[r²SCAN] GeSi10Sn [Cm]: a-axis length = 14.57 angstrom, cell parameter along the b axis = 3.906 angstrom, cell parameter along the c axis = 9.369 angstrom, lattice angle β of the conventional cell = 106.1 degrees
[GGA-PBEsol] C2SiZr [P3m1]: a-axis length = 3.290 angstrom, cell parameter along the c axis = 16.80 angstrom
[GGA-PBE] FeNa2O4 [Cmcm], Mg atom occupying a Na lattice site (MgNa) (6-fold site), doped with 25% magnesium: a-axis length = 5.632 angstrom, cell parameter along the b axis = 9.023 angstrom, cell parameter along the c axis = 7.113 angstrom, average distance from the dopant site to its 6 nearest neighbors = 2.117 angstrom, per-atom volume change ΔV/V0 = -9.153 %
[GGA-PBE] Al3BSb2As2 [Pmm2], Ge substituting for B, 1 in 4: a-axis length = 4.083 angstrom, cell parameter along the b axis = 4.148 angstrom, cell parameter along the c axis = 11.68 angstrom, average distance from the dopant site to its 4 nearest neighbors = 2.680 angstrom, per-atom volume change ΔV/V0 = 3.032 %
[GGA-PBEsol] CaSb2 [Cmcm]: a-axis length = 4.580 angstrom, cell parameter along the b axis = 16.66 angstrom, cell parameter along the c axis = 4.268 angstrom, crystal density = 5.783 g/cm^3, ⟨dNN⟩ = 3.105 angstrom, min. internuclear distance = 2.978 angstrom
[GGA-PBE] Hf4Ti4Si5 [Cmmm], Ga substituting for Si (site 2 of 4), 1 in 10: a-axis length = 8.131 angstrom, cell parameter along the b axis = 8.777 angstrom, cell parameter along the c axis = 6.749 angstrom, average distance from the dopant site to its 8 nearest neighbors = 2.713 angstrom, per-atom volume change ΔV/V0 = 0.457 %
[r²SCAN] MoO8TiW2 [Cm], N atom occupying an O lattice site (NO) (site 6 of 8), doped with 6.25% nitrogen: a-axis length = 9.831 angstrom, cell parameter along the b axis = 3.946 angstrom, cell parameter along the c axis = 7.819 angstrom, average distance from the dopant site to its 3 nearest neighbors = 1.943 angstrom, per-atom volume change ΔV/V0 = 2.276 %
[GGA-PBEsol] L12 Pt3Zn [Pm-3m], Au atom occupying a Pt lattice site (AuPt), on 1 of 24 sublattice sites: a-axis length = 3.881 angstrom, average distance from the dopant site to its 12 nearest neighbors = 2.765 angstrom, per-atom volume change ΔV/V0 = 0.449 %
[r²SCAN] Li2NbO6Ta [R-3]: a-axis length = 5.165 angstrom, cell parameter along the c axis = 13.74 angstrom, crystal density = 6.021 g/cm^3, ⟨dNN⟩ = 1.983 angstrom, min. internuclear distance = 1.983 angstrom
[GGA-PBEsol] rutile-type O2Si, P atom occupying an O lattice site (PO), on 1 of 16 sublattice sites: a-axis length = 4.337 angstrom, cell parameter along the c axis = 2.735 angstrom, average distance from the dopant site to its 3 nearest neighbors = 2.079 angstrom, per-atom volume change ΔV/V0 = 8.887 %
[GGA-PBE] Co2NiSi6 [P-3m1]: a-axis length = 3.791 angstrom, cell parameter along the c axis = 9.350 angstrom
[GGA-PBE] AuNi2Pd [Pmm2]: a-axis length = 2.754 angstrom, cell parameter along the b axis = 4.303 angstrom, cell parameter along the c axis = 4.751 angstrom, crystal density = 12.41 g/cm^3, ⟨dNN⟩ = 2.643 angstrom, Ni–neighbour distance averaged over the 12 closest atoms = 2.712 angstrom
[PBE+D3(BJ)] Ga2TeSe [P3m1]: a-axis length = 3.939 angstrom, cell parameter along the c axis = 16.17 angstrom, crystal density = 5.291 g/cm^3, ⟨dNN⟩ = 2.517 angstrom, mean interlayer distance = 8.084 angstrom
[GGA-PBEsol] As2BeSi [R3m]: a-axis length = 3.772 angstrom, cell parameter along the c axis = 18.38 angstrom, crystal density = 4.113 g/cm^3, ⟨dNN⟩ = 2.266 angstrom, As–neighbour distance averaged over the 4 closest atoms = 2.318 angstrom
[r²SCAN] c-boron nitride, zinc incorporated on the boron sublattice, site fraction 1/27: a-axis length = 3.646 angstrom, average distance from the dopant site to its 4 nearest neighbors = 1.809 angstrom, per-atom volume change ΔV/V0 = 3.045 %
[GGA-PBE] Ge5Si3 [P3m1]: a-axis length = 3.985 angstrom, cell parameter along the c axis = 13.09 angstrom
[GGA-PBEsol] Cd2MgS2Se [Cm], P atom occupying a S lattice site (PS) (next to 3 Cd and 1 Mg), ε_biaxial = -2.4%, strain plane (11-20) in the ordered-cell basis, doping level 1/8: a-axis length = 7.006 angstrom, cell parameter along the b axis = 4.260 angstrom, cell parameter along the c axis = 9.888 angstrom, average distance from the dopant site to its 4 nearest neighbors = 2.473 angstrom, per-atom volume change ΔV/V0 = 0.252 %
[r²SCAN] HfN6TiZr4 [Cm], Se atom occupying a N lattice site (SeN) (site 4 of 6), doped with 8.33% selenium: a-axis length = 12.44 angstrom, cell parameter along the b axis = 3.204 angstrom, cell parameter along the c axis = 7.820 angstrom, average distance from the dopant site to its 6 nearest neighbors = 2.507 angstrom, per-atom volume change ΔV/V0 = 6.083 %
[r²SCAN] AlIn4Sb5 [Cm], Si atom occupying an In lattice site (SiIn) (site 1 of 4), on 1 of 12 sublattice sites: a-axis length = 15.11 angstrom, cell parameter along the b axis = 4.585 angstrom, cell parameter along the c axis = 11.18 angstrom, average distance from the dopant site to its 4 nearest neighbors = 2.653 angstrom, per-atom volume change ΔV/V0 = -0.464 %
[GGA-PBEsol] Ge3N8Si3 [P3]: a-axis length = 8.019 angstrom, cell parameter along the c axis = 5.822 angstrom
[GGA-PBE] Co3NiSi8 [I4/mmm]: a-axis length = 5.368 angstrom, cell parameter along the c axis = 10.75 angstrom
[rev-vdW-DF2] Pb2SSe [P4mm], Sn atom occupying a Pb lattice site (SnPb) (next to 2 S and 4 Se), on 1 of 16 sublattice sites: a-axis length = 4.287 angstrom, cell parameter along the c axis = 6.078 angstrom, average distance from the dopant site to its 6 nearest neighbors = 3.005 angstrom, per-atom volume change ΔV/V0 = -0.207 %
[GGA-PBEsol] AlGaN2 [Pmn2_1], P atom occupying a N lattice site (PN) (next to 3 Al and 1 Ga), on 1 of 16 sublattice sites: a-axis length = 3.191 angstrom, cell parameter along the b axis = 5.513 angstrom, cell parameter along the c axis = 5.174 angstrom, average distance from the dopant site to its 4 nearest neighbors = 2.228 angstrom, per-atom volume change ΔV/V0 = 4.293 %
[GGA-PBEsol] AgLi5AlSn [R3m], Pb substituting for Ag, 1 in 4: a-axis length = 4.611 angstrom, cell parameter along the c axis = 22.53 angstrom, average distance from the dopant site to its 14 nearest neighbors = 3.098 angstrom, per-atom volume change ΔV/V0 = 2.909 %
[GGA-PBE] AgCuS [Cmcm]: a-axis length = 3.972 angstrom, cell parameter along the b axis = 6.840 angstrom, cell parameter along the c axis = 8.467 angstrom [experiment: a = 4.06, b = 6.66, c = 7.99 Å (diffraction, on the paper's own axes)]
[GGA-PBEsol] Ti4InAlC2 [P-6m2]: a-axis length = 3.074 angstrom, cell parameter along the c axis = 13.82 angstrom
[PBE+D3(BJ)] SSeSn [P3m1], Nb atom occupying a Sn lattice site (NbSn) (next to 6 S), on 1 of 8 sublattice sites: a-axis length = 3.748 angstrom, cell parameter along the c axis = 11.73 angstrom, average distance from the dopant site to its 6 nearest neighbors = 2.509 angstrom, per-atom volume change ΔV/V0 = -0.898 %
[GGA-PBE] HfO6Sr2Ti [I4/m], N atom occupying an O lattice site (NO) (4-fold site), on 1 of 24 sublattice sites: a-axis length = 5.671 angstrom, cell parameter along the c axis = 8.133 angstrom, average distance from the dopant site to its 2 nearest neighbors = 2.077 angstrom, per-atom volume change ΔV/V0 = 0.575 %
[GGA-PBEsol] TaW, film, in (100) orientation,, ≈8-Å-thick layer: a-axis length = 4.514 angstrom, cell parameter along the b axis = 4.563 angstrom, ⟨dNN⟩ = 2.668 angstrom, thickness t measured between outermost atomic centres = 6.247 angstrom
[r²SCAN] CdPbSeTe [R3m]: a-axis length = 4.330 angstrom, cell parameter along the c axis = 21.20 angstrom
[GGA-PBE] Al2AsP [R3m], S atom occupying an As lattice site (SAs), on 1 of 7 sublattice sites: a-axis length = 3.949 angstrom, cell parameter along the c axis = 19.44 angstrom, average distance from the dopant site to its 4 nearest neighbors = 2.448 angstrom, per-atom volume change ΔV/V0 = -1.523 %
[GGA-PBE] rutile WO2 [P42/mnm]: a-axis length = 5.004 angstrom, cell parameter along the c axis = 2.706 angstrom, crystal density = 10.58 g/cm^3, ⟨dNN⟩ = 1.986 angstrom, min. internuclear distance = 1.986 angstrom [experiment: WO2 (monoclinic, P21/c): density 10.8 g/cm³ (298 K)]